Task: estimate the DFT (r2SCAN) result for MnNi6Ge in P4/mmm.
Answer: d ln μ/d ln V of the magnetic moment μ 0.83 and bulk modulus of elasticity 196 GPa

Q: What does r²SCAN+rVV10 give for KPbBeBr5 in C2/c?
A: The Bader partial charge averaged over K sites is 0.87 e, the Bader partial charge averaged over Pb sites is 1.22 e, the Bader partial charge averaged over Be sites is 1.69 e and the Bader partial charge averaged over Br sites is -0.75 e.

Task: estimate the DFT (r2SCAN) result for YPdZnIn in F-43m.
Answer: distance between the nearest palladium and indium atoms 2.93 Å, distance between the nearest yttrium and palladium atoms 2.93 Å and distance between the nearest yttrium and zinc atoms 2.93 Å

Q: What does hybrid DFT (HSE06) give for Ti4SnGeC2 in P-6m2?
A: The theoretical Eg is 0.00 eV.

Q: What does DFT (r2SCAN) give for CaZrCo4P4 in P4/mmm?
A: The partial DOS of Ca 3d states at EF per eV and Ca atom is 0.15, the partial DOS of Zr 4d states at EF per eV and Zr atom is 0.48, the partial DOS of Co 3d states at EF per eV and Co atom is 0.40 and the partial DOS of P 3p states at EF per eV and P atom is 0.13.

Task: estimate the r²SCAN+rVV10 result for CsCuO in Cmcm.
Answer: electron effective mass along [001] 0.35 m0, electron effective mass along b 0.62 m0 and electron effective mass along a 3.9 m0

Q: What does DFT (r2SCAN) give for NaTcRhP2 in I-4m2?
A: The Bader partial charge averaged over Na sites is 0.83 e, the Bader partial charge averaged over Tc sites is 0.27 e, the Bader partial charge averaged over Rh sites is -0.32 e and the Bader partial charge averaged over P sites is -0.39 e.

Task: estimate the r²SCAN+rVV10 result for Cd3GeBr8 in R-3m.
Answer: mean Bader basin volume V_Bader of Cd 16.9 Å³, mean Bader basin volume V_Bader of Ge 17.5 Å³ and mean Bader basin volume V_Bader of Br 34.7 Å³

Q: What does DFT (r2SCAN) give for Ba4GeN4 in P-1?
A: The theoretical change in the smallest direct energy gap per unit volumetric strain is -1.82 eV and the bulk modulus of elasticity is 55.2 GPa.

Task: estimate the DFT (r2SCAN) result for MnGa3 in Pnma.
Answer: bulk modulus 65 GPa

Task: estimate the DFT (r2SCAN) result for La6Ru3Te in P2_1/m.
Answer: electric field gradient (EFG) Vzz at tellurium nuclei -2.74 ×10²¹ V/m² and asymmetry parameter η of the Te EFG tensor 0.04

Task: estimate the DFT (r2SCAN) result for W2Ir3Ga in P4/mmm.
Answer: imaginary dielectric function ε2 (interband only) at 3 eV 22 and imaginary dielectric function ε2 (interband only) at 5 eV 14

Task: estimate the DFT (r2SCAN) result for EuCuSn2 in Cmcm.
Answer: density of electronic states at εF 0.46 per eV per atom

Q: What does DFT (r2SCAN) give for Sr2ZnAsN in P21/m?
A: The valence-band separation Ev1 − Ev2 is 0.56 eV.

Task: estimate the r²SCAN+rVV10 result for K2TiOSe2 in C2/m (remark: elastically unstable).
Answer: C11 36.9 GPa, C12 7.9 GPa, C13 16.4 GPa, C22 39.3 GPa, C23 -3.4 GPa and C33 24.7 GPa

Q: What does DFT (r2SCAN) give for VMnB3 in Cmcm?
A: The magnitude of the Mn quadrupole coupling constant is 8.62 MHz and the maximum manganese nuclear quadrupole resonance (NQR) frequency is 2.48 MHz.

Task: estimate the DFT (r2SCAN) result for Ti2AgAu in Pmma.
Answer: per-atom electron population of the occupied Ti(3d) states 2.9, occupied Ti 3d band center relative to the Fermi level -1.41 eV, per-atom electron population of the occupied Ag(4d) states 9.7, occupied Ag 4d band center relative to the Fermi level -5.34 eV, per-atom electron population of the occupied Au(5d) states 9.6 and occupied Au 5d band center relative to the Fermi level -5.22 eV

Q: What does r²SCAN+rVV10 give for CsRbAuCl in R3m?
A: The per-atom electron population of the occupied Cs(5p) states is 6.0, the barycentre of the filled part of the Cs 5p band referenced to the valence band edge Ev is -7.46 eV, the per-atom electron population of the occupied Rb(4p) states is 6.0, the barycentre of the filled part of the Rb 4p band referenced to the valence band edge Ev is -9.84 eV, the per-atom electron population of the occupied Au(5d) states is 10 and the barycentre of the filled part of the Au 5d band referenced to the valence band edge Ev is -1.17 eV.

Task: estimate the DFT (r2SCAN) result for MoIr5 in Cmmm.
Answer: theoretical Eg (with SOC) 0.00 eV

Q: What does DFT (r2SCAN) give for La8IrAg2 in C2/m?
A: The distance between the nearest lanthanum and iridium atoms is 2.97 Å and the distance between the nearest lanthanum and silver atoms is 3.03 Å.

Q: What does r²SCAN+rVV10 give for C13H10AgF3N4O3S in P-1?
A: The n-type DOS effective mass is 4.1 m0, the effective density of states in the conduction band at 300 K is 2.1e+20 cm^-3, the energy separation to the next conduction band is 0.10 eV, the DOS effective mass m*_DOS (holes) is 16 m0, the hole effective density of states (Nv) at 300 K is 1.6e+21 cm^-3 and the valence-band separation Ev1 − Ev2 is 0.35 eV.

Task: estimate the DFT (r2SCAN) result for Sc2MgAg2Au2In in P-4m2.
Answer: reflectance at 450 nm 41 %, reflectance at 550 nm 45 %, reflectance at 633 nm 57 % and reflectance at 650 nm 60 %

Task: estimate the hybrid DFT (HSE06) result for Ga2Te5 in Cc.
Answer: theoretical minimum direct energy gap 1.34 eV and theoretical Eg (with SOC) 1.15 eV
In experiments on Ga2Te5 (I4/m), the smallest direct gap is 1.36 eV (film, optical absorption corrected for scattering).

Task: estimate the DFT (r2SCAN) result for CoGa3 in Pnma.
Answer: unscreened plasma energy of the conduction electrons 3.54 eV, lowest bare plasma energy over all polarisations 3.41 eV, lowest volume plasmon energy Ep 15.05 eV, absorptance averaged over the solar spectrum in the opaque limit 47 %, daylight transmission at 10 nm thickness 20 % and hyperbolic bandwidth 0.00 eV